Calculated properties

| crystal | space group | case | functional | result | expt. |
|---|---|---|---|---|---|
| Ba3PdAs4 | Immm | - | PET-OMAD-S (machine-learned potential) | formation energy -0.9 eV/atom | - |
| paramontroseite vanadium(IV) oxide | - | -1.2% biaxial strain in the (010) plane | r²SCAN | lattice constant a 9.174 Å; lattice constant b 2.841 Å; lattice constant c 4.750 Å; density 4.450 g/cm³; mean distance to the nearest neighbour 1.837 Å; shortest distance from O to its first shell of neighbours 1.823 Å | VO2 (Pnma): a = 9.39, b = 2.93, c = 4.89 Å (diffraction, on the paper's own axes); unstrained VO2 (paramontroseite, orthorhombic, Pnma): density = 4 g/cm³ |